DFT results

Crystal & Symmetry & System & expt. & Method & Volume [Å³/atom] \\
\hline
Ga$_4$Te$_3$Se & P$\bar{3}$m1, no. 164 & P$\bar{3}$m1-type order, 17% pairs of dissimilar atoms & - & r²SCAN+D3(BJ) & 29.0 \\
cubic CaTiO$_3$ & - & P = 12 GPa & CaTiO3 (Pnma) at ambient pressure: volume = 11.18 Å³/atom (298 K, diffraction) & DFT-r2SCAN & 10.9 \\
Pb$_2$Cd$_2$SnSe$_5$ & R3m, no. 160 & - & - & PET-OMAD-S (machine-learned potential) & 25.4 \\
TiO$_2$ & P6$_2$22, no. 180 & -2% equibiaxial strain in (10$\bar{1}$0) & unstrained TiO2 (P42/mnm): volume = 10.38 Å³/atom (diffraction) & GFN1-xTB (tight binding) & 16.7 \\